First-principles data

| Crystal | Space group | System | Method | Remark | Computed smallest direct gap [eV] | expt. |
|---|---|---|---|---|---|---|
| chalcopyrite CGSe | I-42d | - | r2SCAN+D3(BJ) | - | 0.564 | band gap = 1.68 eV (bulk) |
| trigonal Mg3H4O5 | P-3m1 | +2% uniaxial strain along [1-100], other dimensions held | r2SCAN+D3(BJ) | - | 4.741 | - |
| willemite-II trisilicon tetranitride | I-43d | - | RPBE+D3 | - | 4.340 | Si3N4 (Fd-3m): band gap = 4.85 eV (powder, soft X-ray emission and absorption) |
| hexagonal KSrCO3F | P-6m2 | - | GLLB-SC | - | 8.849 | optical gap = 6.36 eV (single crystal, UV transmission cut-off wavelength) |
| cubic ordered Sn0.25Si0.75C | P-43m | +1% uniaxial strain along [111], other dimensions held | PBE0@PBE | - | 3.111 | - |
| rhombohedral aluminum gallium tungsten oxide Al3Ga3WO12 | R3 | - | HSE06 | - | 4.359 | - |
| tetragonal CsSrBrCl2 | P4/mmm | - | B3LYP | - | 6.341 | - |
| tetragonal K2Na2PBr | P4mm | - | GW (G0W0 from PBE) | - | 0.718 | - |
| rhombohedral barium metatitanate | - | +3% biaxial strain in the (0001) plane | GW (G0W0 from LDA) | - | 4.695 | unstrained BaTiO3 (tetragonal, P4mm): smallest direct gap = 3.13 eV (single crystal, 298 K, from k^2 extrapolation, optical absorption edge) |
| trigonal lanthanum indium sulfide LaInS3 | P3m1 | - | GW (G0W0 from PBE) | - | 2.322 | - |
| orthorhombic BaI2 (barium diiodide) | Pnma | - | PBEsol | - | 3.135 | - |
| orthorhombic BAl2P2As | Imm2 | - | r2SCAN | - | 1.730 | - |
| Ga3AlO6 | R3 | +4.5% biaxial strain in the (0001) plane | PBE | - | 2.156 | Al0.5Ga1.5O3 (alloy, monoclinic beta, C2/m): band gap = 5.15 eV (film, XPS energy loss onset) |
| orthorhombic ordered AlAs0.75Sb0.25 | Amm2 | - | PBE0 | - | 2.223 | - |
| orthorhombic W3MoSe6Te2 | Pmm2 | - | GW (G0W0 from PBE) | - | 1.119 | - |
| tetragonal cadmium tin zinc oxide CdSn2ZnO4 | P4mm | - | AM05 | - | 1.321 | - |
| monoclinic ScSbSeTe2 | P2_1/m | - | PBE | - | 0.893 | - |
| cubic TiSiO4 (titanium orthosilicate) | F-43m | - | LDA | - | 4.445 | - |
| cubic CsPbBr3 | Pm-3m | +1% biaxial strain in the (111) plane | HSE06 | - | 2.310 | - |
| ferroelectric lithium metaniobate | R3c | - | HSE06@PBE | - | 5.499 | smallest direct gap = 3.9 eV (single crystal, 298 K, direct transition) |
| tetragonal Cs2MgH2F2 | I4/mmm | +3% uniaxial strain along [001], other dimensions held | HSE06@PBE | - | 4.867 | - |
| LaYO3 | P-3m1 | - | HSE06 | - | 5.554 | - |
| monoclinic ordered Zn0.75Hg0.25Se | Pm | -1% biaxial strain in the (010) plane | HSE06@PBE | - | 1.567 | - |
| trigonal Al3P2As | P3m1 | +1.5% uniaxial strain along [1-100], other dimensions held | SCAN | - | 2.074 | - |
| tetragonal ordered Hf0.5Ti0.5O2 | P-4m2 | - | revPBE | - | 2.449 | - |
| GeBiInTe4 | - | nanosheet | LDA | doubtful: the gap is so narrow that the bands may be crossed or inverted | 0.792 | - |
| Cs2Tl2BrCl5 | I4mm | - | PBE | - | 1.356 | - |
| trigonal LaScO3 (lanthanum scandium oxide) | P3m1 | at 16 GPa | HSE06 | - | 5.634 | LaScO3 (Pnma) at ambient pressure: band gap = 6.0 eV (onset of optical conductivity) |
| scheelite-type strontium tungsten oxide | - | -4.5% biaxial strain in the (001) plane, other dimensions held | WC | - | 4.380 | - |
| monoclinic potassium gold sulfide KAu3S2 | C2/m | -1.5% biaxial strain in the (001) plane | PBE+D3 | - | 1.223 | - |
| In4Te2SeS | Pm | - | PBE0 | - | 2.425 | - |
| pyrargyrite Ag3SbS3 | R3c | -2.4% biaxial strain in the (0001) plane, other dimensions held | HSE06@PBE | - | 1.489 | - |